Calculated properties

Crystal & Symmetry & Case & Method & Remark & Result & lab value \\
\hline
S8 V1 W3 & Pmm2 & pressure: 8 GPa & PBE+D3(BJ) & - & atomic volume 16 Å³/atom & - \\
wolframite-type scandium tantalate & - & +3% uniaxial strain parallel to [001] & SevenNet-l3i5 (machine-learned potential) & - & atomic volume 12 Å³/atom & - \\
Rb1 Te2 Tl1 & P6$_{3}$/mmc & - & GGA-PBEsol & - & G$_{Hill}$ 5.36 GPa; Young's modulus (Voigt–Reuss–Hill average) 15.03 GPa; single-crystal elastic constant C11 30.90 GPa; single-crystal elastic constant C12 27.13 GPa; single-crystal elastic constant C13 16.94 GPa; single-crystal elastic constant C33 44.94 GPa & - \\
In4GaN5 & R3m & - & PET-MAD-S 1.6+D3(BJ) (machine-learned potential) & - & single-crystal elastic constant C44 48.23 GPa; Poisson's ratio (Voigt–Reuss–Hill average) 0.328; Vickers hardness H$_{V}$ from an empirical formula 8.706 GPa; polycrystalline longitudinal sound velocity 5.752 km/s; transverse sound velocity v$_{t}$ of the polycrystalline aggregate 2.910 km/s; Debye temperature from elastic constants 397.3 K & - \\
Ruddlesden-Popper Sr2TiO4 & I4/mmm & - & GGA-PBEsol & doubtful & effective mass of electrons 0.59 m_e & - \\
Gd2 Ge1 Li2 Si1 & Pmmn & - & PBE+U & - & ΔH$_{f}$ -0.6 eV/atom & - \\
PbRuS4 & Cmmm & - & GGA-PBE & - & total magnetic moment per atom 0.0 μB per atom & - \\
In3AlP4 & Cm & -1.6% uniaxial strain along [001] & GGA-PBE & - & theoretical E$_{gap}$ 1.0 eV & In3AlP4 (alloy, P63mc): band gap = 2.05 eV (nanostructure, 300 K, cathodoluminescence) \\
As3 In1 Y2 & P-6m2 & - & GGA-PBEsol & - & ΔH$_{f}$ -0.9 eV/atom & - \\
calcium metaantimonate & P-31m & in the unit cell of PbSb$_{2}$O$_{6}$ & GGA-PBEsol & - & total (electronic + ionic) dielectric constant 12 & - \\
Ba2 I2 S1 & Ibam & - & GGA-PBE & - & distance from barium to the furthest atom in its first coordination sphere 2.992 Å & - \\
N3 Sc2 Y1 & P-3m1 & +0.8% uniaxial strain parallel to [1-100] & PET-OMAD-S+D3(BJ) (machine-learned potential) & - & strain energy E$_{s}$ 0.834 meV atom⁻¹; uniaxial stress (tension positive) 2.803 GPa & - \\
N4 Nb1 Zr3 & Cmmm & - & GGA-PBEsol & - & lowest zone-centre optic mode frequency (negative when imaginary) 138.6 cm-1 & - \\
Mo1 Se4 W1 & P-6m2 & (0001) plane strained biaxially by +2% & GFN1-xTB (tight binding) & doubtful: it relaxed to a cell whose proportions differ from the given one's by over 8% & strain energy E$_{s}$ 8.270 meV atom⁻¹; avg. in-plane stress (+ = tension) 3.312 GPa & - \\
Bi1 Li4 O12 Ta1 V2 & R3 & (0001) plane strained biaxially by +0.8% & optB88-vdW & doubtful: it includes the strain energy of another functional's geometry & strain energy E$_{s}$ -1.322 meV atom⁻¹ & - \\
B1 lanthanum phosphide & - & (001) plane strained biaxially by +1.2% & GGA-PBEsol & - & strain energy E$_{s}$ 4.287 meV atom⁻¹; avg. in-plane stress (+ = tension) 2.212 GPa & - \\
Ca1 Fe1 La2 O6 & R-3 & +1% uniaxial strain parallel to [0001] & GGA-PBE & - & total magnetic moment per atom 0.2 μB per atom & - \\
Ba1 Cd2 S3 & Cmmm & - & AM05 & without LO-TO splitting & maximum zone-center phonon frequency (no LO-TO splitting) 291 cm-1 & - \\
Al1 Cu1 Li6 & P-6m2 & - & PET-OMAD-S (machine-learned potential) & - & atomic volume 16 Å³/atom & - \\
Br2 Cr1 O2 Ti1 & Pmm2 & in the unit cell of TiCrO$_{2}$Cl$_{2}$ & r²SCAN+rVV10 & - & total magnetic moment per atom 0.7 μB per atom & - \\
CdSiAsBr & P3m1 & - & rev-vdW-DF2 & - & atomic volume 28 Å³/atom & - \\
Hf6TaNbC8 & C2/m & -4.5% biaxial strain in the (001) plane & LAK & - & density of states N(E) averaged over approximately E$_{F}$ ± 0.4 eV 0.193 states/eV per atom & - \\
Cd2Zn6SeS5Te2 & Cmm2 & - & GGA-PBE & - & unit-cell parameter a 8.166 Å; unit-cell edge length b 8.191 Å; c lattice constant 11.59 Å; ρ$_{calc}$ 4.761 g/cc; average nearest-neighbour interatomic distance 2.455 Å; shortest bond length from Cd to its first coordination sphere 2.567 Å & - \\
Hf1 Si8 Ti3 & C222 & - & r²SCAN & - & density of states N(E) averaged over approximately E$_{F}$ ± 0.4 eV 0.312 states/eV per atom & - \\
Al1 Ga1 N2 & P4/mmm & in the unit cell of ScGaN$_{2}$ & GGA-PBEsol & - & average nearest-neighbour interatomic distance 2.182 Å; average of the 6 shortest interatomic distances from the Al site 2.188 Å & - \\
Al1 Ga3 P4 & Cm & (001) plane strained biaxially by +3% & GGA-PBE & - & effective mass of electrons 0.17 m_e & - \\
boron nitride & Fmm2 & +1% uniaxial strain parallel to [010] & GFN1-xTB (tight binding) & without LO-TO splitting & maximum zone-center phonon frequency (no LO-TO splitting) 1255 cm-1 & unstrained BN (hexagonal layered (h-BN), P63/mmc): highest zone-centre phonon = 1365 cm⁻¹ (powder, Raman spectroscopy) \\
Al6 Nb1 Ti1 & C2/m & (100) plane strained biaxially by -1% & LDA & - & density of states N(E) averaged over approximately E$_{F}$ ± 0.2 eV 0.308 states/eV per atom; strain energy E$_{s}$ 3.250 meV atom⁻¹; avg. in-plane stress (+ = tension) -3.349 GPa & - \\
B2AlP3 & Imm2 & - & GGA-PBEsol & - & G$_{Hill}$ 92.58 GPa; Young's modulus (Voigt–Reuss–Hill average) 224.8 GPa; Poisson's ratio (Voigt–Reuss–Hill average) 0.214; Vickers hardness H$_{V}$ from an empirical formula 13.98 GPa; polycrystalline longitudinal sound velocity 9.589 km/s & - \\
CoZrO3 & R3c & - & SevenNet-0 (machine-learned potential) & - & atomic volume 12 Å³/atom & - \\
CuZnO2 & P3m1 & +2.25% shear strain between [1-100] and [0001] & r²SCAN+D4 & - & density of states N(E) averaged over approximately E$_{F}$ ± 0.4 eV 0.683 states/eV per atom & - \\
TaZn2 & Fd-3m & +1% uniaxial strain along [111] & LDA (VWN) & - & N(E$_{F}$) 0.395 states/eV per atom & - \\